Simulation summary

According to PET-MAD-S 1.6 (machine-learned potential), WSiC2 (No. 115) has a shear modulus (Hill average) of 74.62 GPa, a Young's modulus (Hill average) of 201.4 GPa, an elastic constant C11 of 361.1 GPa, an elastic constant C12 of 126.0 GPa, an elastic constant C13 of 171.5 GPa and an elastic constant C33 of 352.6 GPa.
According to PBE, Al3PAsSb (No. 8) (remark: doubtful) has an electron effective mass of 0.35 electron masses.
At the GFN1-xTB (tight binding) level, a 2D form of MoSe2 (biaxial strain ε_∥ = +1.5%) (remark: without LO-TO splitting) shows a highest zone-center phonon of 296 cm⁻¹.
According to PBEsol+D3(BJ), ordered Cd0.2Mg0.8S0.8Te0.2 (No. 160) has an electron effective mass of 0.20 electron masses.
According to CHGNet 0.3.0 (machine-learned potential), MnCoPd3Ni3 (No. 115) ((001)-plane biaxial strain: -1%) has an energy relative to the unstrained cell of 1.047 meV/atom and a mean in-plane stress, positive in tension of -1.294 GPa.
At the LDA level, ordered InSe0.5S0.5 (No. 160) shows a volume of 26.4 Å³ per atom.
At the PBE level, C49-TiSi2 ((010)-plane biaxial strain: +1.5%) shows a volume of 14.6 Å³ per atom. As measured, unstrained TiSi2 (Fddd) has a volume of 14.14 Å³/atom (diffraction).
At the HSE06 level, a 2D form of MnI2 (remark: not the ground state) shows a theoretical band gap of 3.11 eV.
At the rSCAN level, CaIn2 (P63/mmc) shows a formation energy of -0.57 eV per atom.
At the PBEsol level, GaAl2P3 (No. 44) (constrained to the GaAl2As3 lattice) shows a theoretical smallest direct gap of 1.708 eV.
At the LAK level, ZrTaC2 (No. 25) shows a density of states within about 0.4 eV of the Fermi level of 0.244 states/eV per atom.
According to PBEsol, Co2Pd2SiGe (P-6m2) (remark: not the ground state) has a formation energy of -0.23 eV per atom.
According to PBEsol, zinc-blende ZnS has a density of 4.224 g/cm³, a mean distance to the nearest neighbour of 2.317 Å, a lattice constant a of 5.351 Å and a mean distance from the Zn site to its 4 nearest neighbours of 2.317 Å. Measurements on it find a density of 4.09 g/cm³ (sphalerite) and a = 5.42 Å (β).
At the PET-OMat-S (machine-learned potential) level, Sr2CuO3 (Immm) (+1.5% biaxial strain in the (001) plane, other dimensions held) shows an energy relative to the unstrained cell of 4.134 meV/atom and a mean in-plane stress, positive in tension of 2.852 GPa.
At the GFN1-xTB (tight binding) level, Bi3SbSe3Te3 (No. 160) shows a volume of 27.8 Å³ per atom.
At the rev-vdW-DF2 level, ordered Ge0.75Si0.25 (No. 115) (+2% axial strain in the [001] direction) (remark: without LO-TO splitting) shows a highest zone-center phonon of 379 cm⁻¹.
According to PET-OMat-S (machine-learned potential), TlGaSSe (R3m) (remark: doubtful: it includes the strain energy of another functional's geometry) has a formation energy of -0.31 eV per atom.
At the LDA level, GaAl2Sb3 (No. 44) (remark: without LO-TO splitting) shows a highest zone-center phonon of 323 cm⁻¹.
According to LDA, GeSi2O6 (C222) (+1% uniaxial strain along [001]) has an electron effective mass of 0.54 electron masses.
According to PBE+SOC, ordered PdSe0.5Te0.5 (No. 187) ((0001)-plane biaxial strain: +1%) has a density of states within about 0.2 eV of the Fermi level of 0.567 states/eV per atom.
At the PBE level, a 2D form of VReSe4 (constrained to the VReS4 lattice) shows an electron affinity of 3.96 eV.
According to LDA, TaGeSi (No. 8) (constrained to the WGeSi lattice) has a mean distance to the nearest neighbour of 2.622 Å and a mean distance from the Ta site to its 10 nearest neighbours of 2.650 Å.
According to GFN1-xTB (tight binding), fluorite-type CoSi2 (No. 225) ((001)-plane biaxial strain: -1%) (remark: without LO-TO splitting) has a highest zone-center phonon of 346 cm⁻¹.
At the EAM (force field) level, Co10NiCu (P3m1) (+0.8% biaxial strain in the (0001) plane) shows an energy relative to the unstrained cell of 1.452 meV/atom and a mean in-plane stress, positive in tension of 2.540 GPa.
At the r2SCAN level, LaIrPb3 (No. 107) (remark: doubtful: it includes the strain energy of another functional's geometry) shows a formation energy of -0.35 eV per atom.
At the PBEsol level, alpha-Ti (+1.5% axial strain in the [0001] direction) shows a mean transverse strain of -0.445 %.
At the PBE0@PBE level, ordered Ge0.375Si0.625 (No. 35) (+0.8% axial strain in the [010] direction) shows a theoretical smallest direct gap of 1.504 eV.
At the TPSS level, Cd2LaTaN4 (No. 119) shows a density of states within about 0.2 eV of the Fermi level of 0.066 states/eV per atom.
According to r2SCAN, K14Co2O9 (No. 147) has a largest spin moment on one atom of 2.580 μB.
At the HSE06@PBE level, ZnCdC2O6 (R-3) shows a theoretical smallest direct gap of 5.811 eV.
At the PBE+D3(BJ) level, alpha-SnO (P4/nmm) (+1.6% uniaxial strain along [001]) shows an energy relative to the unstrained cell of 0.263 meV/atom and a uniaxial stress, positive in tension of 0.584 GPa.
At the RPBE level, PtAl2 (No. 225) (constrained to the PtIn2 lattice) shows a density of states within about 0.2 eV of the Fermi level of 0.480 states/eV per atom and a mean Fermi velocity of 8.958 10⁵ m/s.